First-principles data

Ce3ZrO8 in C2/m, at 5 GPa / DFT (r2SCAN) / calculated energy band gap: 2.29 eV
tetragonal NbO₆Pb₂Zr in #99 / DFT (r2SCAN) (remark: doubtful: it includes the strain energy of another functional's geometry) / heat of formation: -2.46 eV atom⁻¹
orthorhombic GeSi₃ in #44, +1.5% biaxial strain in the (010) plane / SevenNet-0 (machine-learned potential) (remark: without LO-TO splitting) / highest-frequency Γ mode without LO–TO splitting: 389 1/cm; vs measured: Si0.75Ge0.25 (diamond-type random alloy, Fd-3m): highest zone-centre phonon 502 cm⁻¹ (film, 300 K, Raman scattering)
monoclinic O₈Ti₃Zr in #10, -3% biaxial strain in the (100) plane / PET-OMAD-S (machine-learned potential) / volume per atom: 10.6 Å3/atom
trigonal AgBr₂Cu in #156 / optB88-vdW / electron effective mass: 0.18 m_0
CoAs2 in P21/c / DFT (PBEsol) / volume per atom: 15.0 Å3/atom; vs measured: volume 15.42 Å³/atom (diffraction)
hexagonal PbTe₂Zn in #187, at 1 GPa / PBE+D3(BJ) / relative volume change: -4.983 %
cubic C₃NTi₄ in #221 / DFT (r2SCAN) / min. optical phonon freq. at Γ (imag. as negative): 293.3 1/cm